PET-OMat-S (machine-learned potential) gives AgPtAu2Al4 [P2_1] a V/N of 17.1 A^3/atom.
hybrid DFT (HSE06) predicts that Pb4Sn4Se2TeS5 [Immm] has a V/N of 27.2 A^3/atom.
DFT-PBEsol gives Ti2Os3RuSi2 [Pn-3m] a V/N of 13.3 A^3/atom.
r2SCAN+D3(BJ) gives TiSn3S7Se [Pm] a V/N of 22.6 A^3/atom.
DFT (r2SCAN) predicts that MgYSn2 [I4/mmm] has a V/N of 24.5 A^3/atom.
SevenNet-l3i5+D3(BJ) (machine-learned potential) predicts that Ca12Sn2SiGeO4 [Pmm2] has a V/N of 21.2 A^3/atom.
DFT-PBEsol predicts that Zn5In2Te6Se2 [Cm] has a V/N of 28.8 A^3/atom.
MACE-MPA-0 (machine-learned potential) gives Au5Al [P-62m] a V/N of 17.6 A^3/atom.
Experiment gives KInTe2 (I4/mcm) a volume of 33.78 Å³/atom (296 K, diffraction). DFT (r2SCAN) gives KInTe2 [I4/mcm] a V/N of 35.2 A^3/atom.
PET-OMat-S (machine-learned potential) gives LuSc3HfN4 [Cm] a V/N of 13.4 A^3/atom.
DFT-PBEsol predicts that MnV3Cr3Ru [Pmmm] has a V/N of 11.9 A^3/atom.
DFT-PBEsol gives TlTaF6 [R-3m] a V/N of 17.0 A^3/atom.
r2SCAN+SOC gives Sc6Al2N [Fm-3m] a V/N of 19.4 A^3/atom.
DFT (r2SCAN) gives Zr10Ga2CdIn3 [Fmm2] a V/N of 21.6 A^3/atom.
DFT-PBEsol gives Y3Sc2 [R-3m] a V/N of 27.8 A^3/atom.
PET-OMat-S (machine-learned potential) predicts that Fe2Ni10AsP [I4/mmm] has a V/N of 11.8 A^3/atom.
PET-OMAD-S (machine-learned potential) predicts that Zr2Ta2Rh [I4/mmm] has a V/N of 18.2 A^3/atom.
PET-MAD-S 1.6 (machine-learned potential) gives Sr2Mg2Ag3AuZn2 [C2] a V/N of 22.7 A^3/atom.
DFT-PBEsol predicts that CoAlGe [P4/nmm] has a V/N of 14.5 A^3/atom.
r2SCAN+D3(BJ) gives Na2PtI6 [R-3] a V/N of 34.8 A^3/atom.
DFT-PBEsol predicts that Cd5STeSe3 [Pm] has a V/N of 28.6 A^3/atom.
DFT (r2SCAN) predicts that ordered Sn0.25Si0.75 [Pmmn] has a V/N of 23.4 A^3/atom.
As measured, UO2Br (Cmcm) has a volume of 20.63 Å³/atom (diffraction). r2SCAN+D3(BJ) gives UO2Br [Cmcm] a V/N of 20.8 A^3/atom.
DFT-PBEsol predicts that AgGa2Al3 [C2/m] has a V/N of 16.6 A^3/atom.